DFT results

crystal  space group  system  measured  functional  mean atomic volume [A^3/atom]
OsTcTi$_2$  Fm$\bar{3}$m, cubic  -  -  r2SCAN+rVV10  14.6
Al$_2$C$_3$Nb$_5$  R$\bar{3}$m, rhombohedral  -  -  DFT (r2SCAN)  13.9
CaGaSm  P6$_3$/mmc, hexagonal  -  -  DFT (r2SCAN)  26.7
O$_2$Zr$_3$  P6$_3$/mmc, hexagonal  no spin  -  r2SCAN+rVV10  14.4
CrGe$_2$  P6$_2$22, hexagonal  -  -  DFT (r2SCAN)  15.3
columbite MnNb$_2$O$_6$  -  -  volume 11.73 Å³/atom (diffraction)  hybrid DFT (HSE06)  11.8
N$_2$SbTh$_2$  I4/mmm, tetragonal  -  volume 22.25 Å³/atom (diffraction)  DFT (r2SCAN)  22.8
Cd$_7$Hg$_8$MoS$_8$Te$_8$  P1, triclinic  -  -  r2SCAN+rVV10  29.6
N$_8$Sc$_5$Ti$_3$  R$\bar{3}$m, rhombohedral  -  -  DFT (PBEsol)  10.3
InY$_2$  P6$_3$/mmc, hexagonal  -  volume 28.26 Å³/atom (diffraction)  DFT (r2SCAN)  28.4
O$_3$PdSr$_2$  Immm, orthorhombic  -  volume 15.10 Å³/atom (diffraction)  DFT (r2SCAN)  15.1
BaOSb$_2$Sr$_3$  I4mm, tetragonal  -  -  r2SCAN+rVV10  31.6